First-principles data

Calculations on Sr₁₅CuGe₁₆O₄₈ (I4mm, #107) with r2SCAN (remark: the magnetic order is undecided) yield a largest atomic magnetic moment of 0.63 μB, a magnetization of 0.01 T and an energy change from FM to the most stable non-FM ordering of 0.0 meV per magnetic atom.
With a search for hops corrected in HSE06 (with a learned potential, which alone relaxed some or all structures), we obtain for pyrochlore Lu₂Sn₂O₇ (remark: here with no correction for the supercell's size) a HSE06 migration barrier of interstitial Cu along the lowest-energy path of 1.712 eV.
With r2SCAN, we obtain for Bi₃ScO₆ (Ia-3, #206) a formation energy of -1.80 eV per atom.
Calculations on Ba11In6O3 (I4/mcm) with r2SCAN+rVV10 yield a net magnetic moment μ of 0.00 μB/atom.
Calculations on Ag₂CdSiS₄ (I-4, #82) with HSE06 yield a calculated band-gap energy of 2.42 eV. Measurements on Ag2CdSiS4 (Pmn21) find a band gap of 2.56 eV (powder, diffuse reflectance).
With HSE06, as a correction to r2SCAN+rVV10, we obtain for the (110) surface of rutile SnO2 (P42/mnm) an ionization energy (HSE06) of 9.15 eV and an electron affinity χ of the lowest-energy surface calculated with HSE06 of 6.59 eV. As measured, SnO2 (P42/mnm) has an ionisation energy of 7.9 eV (valence band maximum relative to vacuum) and an electron affinity of 4.8 eV.
With r2SCAN+rVV10, we obtain for TiVSe₄ (P2/m, #10) a mass per unit volume of 5.42 g/cm³, a formation energy ΔE_cp relative to the most competing phases of 11 meV per atom, a cohesive energy of 4.51 eV per atom and a D(E_F) of 0.29 per eV per atom.
With the study of a defect (r2SCAN, against HSE06's band edges), we obtain for interstitial O in Sr2PtTiO6 (I4/m) a mid-gap defect formation energy in the most favourable chemical-potential limit of 2.58 eV and a formation energy of the interstitial with the Fermi level at midgap, referenced to the pure element of 1.75 eV.
Calculations on the (100) surface of La3AgN (Pnma) with r2SCAN yield a WF of 2.42 eV.
With r2SCAN, we obtain for Cu₉Au₅(0 1 0) (C2/m, #12) an E_surf of 1.41 J/m².
Calculations on a dilute Os impurity in orthorhombic PdSi with r2SCAN yield a heat of solution of osmium on the palladium sublattice of -1.06 eV, an E_sol(Os_Pd) at the solubility limit of 0.37 eV, a volume change per Os atom substituting for Pd of -1.9 Å³ and a binding energy between a vacancy and substitutional osmium on the palladium site of -0.46 eV.
Calculations on TiIn (P4/mmm, #123) with r2SCAN+rVV10 yield a modulus of rigidity (G) of 62 GPa and a Young's modulus of 153 GPa.
Calculations on Gd2ZrO5 (Pnma) with HSE06 yield a calculated minimum direct band gap of 4.56 eV.
With HSE06, we obtain for Bi₃SbSe₆ (R3m, #160) a calculated minimum direct band gap of 0.67 eV and a calculated band gap with SOC of 0.10 eV.
With a calculation of effective masses (r2SCAN on HSE06's structure, without spin-orbit coupling), we obtain for MgHfN₂ (I4₁/amd, #141) an electron effective mass in the lightest direction of 0.20 m₀, a largest principal value of the conduction-band effective mass tensor of 1.38 m₀, an electron density-of-states effective mass of 0.38 m₀, an energy separation to the next conduction band at the CBM of 2.43 eV, a minimum CB to CB+1 separation ΔE_min around the CBM of 2.07 eV and a splitting between the spin-up and spin-down conduction band minima of 0.00 eV.
Calculations on LuTa₃O₉ (P2₁/m, #11) with HSEsol yield a net magnetic moment μ of 0.00 μB/atom.
Calculations on interstitial Zn in Cr5N6 (P63/mcm) with r2SCAN yield a relaxation volume of one Zn interstitial of 12.2 Å³ and a change in total cell magnetisation on addition of one zinc atom of 2 μB.
With r2SCAN, we obtain for AgCr₂Te₄ (Fd-3m, #227) a bulk elastic modulus of 55 GPa.
Calculations on Na₄UMo₄O₁₆(1 0 0) (I4₁/a, #88) with r2SCAN yield an E_surf of 0.49 J/m².
With r2SCAN+rVV10, we obtain for TeS₄O₁₄ (P2₁/c, #14) a net magnetic moment μ of 0.00 μB/atom.
With r2SCAN+rVV10, we obtain for SiTeS (P2₁/c, #14) a mass per unit volume of 3.57 g/cm³, a formation energy ΔE_cp relative to the most competing phases of 28 meV per atom and a cohesive energy of 3.86 eV per atom.
Calculations on Zn₂SnO₄ (R-3, #148) with r2SCAN yield a V/N of 12.9 Å3/atom.
With r2SCAN+rVV10, we obtain for Sb₂AsSe(01-12) (R-3m, #166) an E_surf of 0.03 J/m².
With r2SCAN+rVV10, with faces that a learned potential relaxed and DFT didn't, we obtain for Sr2SiTe2S2 (P21/m) a nanoparticle formation energy ΔE_f at a size of 5 nm, using slab models relaxed only with a machine-learned interatomic potential of -1.434 eV per atom.